Computed values

Task: estimate the DFT-HSE06 result for In2Sc2YN5 (#166) (-2.25% (0001) biaxial strain, out-of-plane dimension fixed).
Answer: calculated band gap 2.32 eV

Q: What does r2SCAN+D3(BJ) give for trigonal Se (remark: doubtful: it relaxed to a cell whose proportions differ from the given one's by over 8%; without LO-TO splitting)?
A: The highest zone-center phonon frequency is 235 cm-1.
Measurements on it find a highest zone-centre phonon of 236 cm⁻¹ (chain-structured selenium, powder, Raman spectroscopy).

Task: estimate the evGW0@r2SCAN result for K2BiIO6 (Fm-3m).
Answer: calculated band gap 2.97 eV

Task: estimate the DFT-PBEsol result for SnNi6As (#123).
Answer: formation energy -0.22 eV/atom

Q: What does DFT-r2SCAN give for La3SbBiAs (C2/c) (at 1.5 GPa) (remark: without LO-TO splitting)?
A: The highest zone-center phonon frequency is 154 cm-1.

Task: estimate the PET-OMat-S (machine-learned potential) result for GaLaCaSi (#38).
Answer: volume 26.2 Å³/atom

Task: estimate the optB88-vdW result for SnZrO4 (#65) (under 8 GPa pressure) (remark: without LO-TO splitting).
Answer: highest zone-center phonon frequency 786 cm-1

Task: estimate the DFT-HSE06 result for InSc2O (#166).
Answer: elastic constant C13 57.15 GPa, elastic constant C33 213.4 GPa, elastic constant C44 73.50 GPa, Poisson's ratio (Hill average) 0.218, longitudinal speed of sound in a polycrystal 6.161 km/s and transverse speed of sound in a polycrystal 3.699 km/s

Task: estimate the MACE-MPA-0 (machine-learned potential) result for ZnS (#156) ((11-20) plane strained biaxially by -1%).
Answer: energy relative to the unstrained cell 1.614 meV/atom and mean in-plane stress, positive in tension -1.287 GPa

Task: estimate the DFT-HSE06 result for Zn2Ge2P3Sb (C2).
Answer: calculated smallest direct gap 1.443 eV

Task: estimate the DFT (LDA) result for PtAs (#164).
Answer: density of states within about 0.2 eV of the Fermi level 0.370 states/eV per atom and mean Fermi velocity 8.862 10⁵ m/s

Task: estimate the DFT-PBEsol result for AgCuHgGeTe4 (I-4) (remark: without LO-TO splitting).
Answer: highest zone-center phonon frequency 215 cm-1

Q: What does rev-vdW-DF2 give for AgScMg2 (#216)?
A: The density of states within about 0.2 eV of the Fermi level is 0.597 states/eV per atom and the mean Fermi velocity is 4.459 10⁵ m/s.

Task: estimate the vdW-DF-C09 result for Sc2GeS (R-3m).
Answer: density of states within about 0.2 eV of the Fermi level 0.282 states/eV per atom and mean Fermi velocity 4.556 10⁵ m/s

Q: What does N12 give for Ni3PtAl4 (Pmmm)?
A: The formation energy is -0.76 eV/atom.

Q: What does GAM give for CdScCsCl6 (#149) (remark: doubtful)?
A: The hole mass (harmonic mean over directions) is 6.858 m_e.